DFT results

[DFT-LDA] HfSTe, ultrathin sheet, two layers, turned 180°, S over Hf: calculated E_gap = 0.00 eV
[HSE] indium monoselenide, ultrathin sheet: E_vac − E_CBM = 4.07 eV
[RPBE] ZrTiNbN3 in P3m1, no. 156 (remark: doubtful: it includes the strain energy of another functional's geometry): E_form = -1.48 eV/atom
[PET-OMat-S (machine-learned potential)] CoPtNi4Cu2 in P3m1, no. 156, 1 + 1 superlattice: incompressibility = 189 GPa
[WC] ScInGaAlO6 in R3, no. 146, 2 + 2 superlattice (remark: doubtful): hole conductivity effective mass (directional harmonic mean) = 3.178 mₑ
[DFT-LDA] ZrWSn2S8 in C2/m, no. 12: E_form = -0.78 eV/atom
[PBEsol+D3(BJ)] Sr2MgZnF8 in P4/mmm, no. 123, 1 + 1 superlattice: hole conductivity effective mass (directional harmonic mean) = 1.944 mₑ
[GGA-PBEsol] In2Al4As4BiP in P3m1, no. 156, 1 + 1 superlattice: calculated E_gap = 0.00 eV
[DFT-LDA] ZnIn2S4, sheet, two layers, parallel, S over S: calculated E_gap = 0.00 eV
[r²SCAN] K4Ag2AsP in C2/m, no. 12, 2 + 2 superlattice: electron effective mass = 0.41 mₑ
[GGA-PBE] ordered CdTe0.5Se0.5 in P4/nmm, no. 129, 2 + 2 superlattice: calculated E_gap = 0.00 eV
[r²SCAN] Pd4SnPbGe2 in P21, 2 + 2 superlattice: E_form = -0.40 eV/atom
[GGA-PBE] HfZrNb2N4 in Pmm2, no. 25, 1 + 1 superlattice: calculated density = 9.413 g cm⁻³, mean nearest-neighbour (NN) spacing = 2.229 angstrom, unit-cell parameter a = 3.061 angstrom, lattice parameter b = 5.562 angstrom, c-axis length = 5.300 angstrom, mean interatomic distance between zirconium and its 6 nearest neighbouring atoms = 2.288 angstrom
[DFT-LDA] Fe4NiPtB6 in Amm2, 1 + 1 superlattice: net magnetic moment μ = 0.18 μB/atom
[MACE-MPA-0 (machine-learned potential)] ordered Ga0.5Al0.5N in Pmc21, no. 26: atomic volume = 11.2 Å^3/atom
[MACE-MPA-0 (machine-learned potential)] NaAgO in P4/nmm, no. 129, 1 + 1 superlattice: atomic volume = 15.2 Å^3/atom [expt.: NaAgO (I-4m2): volume 17.37 Å³/atom (diffraction)]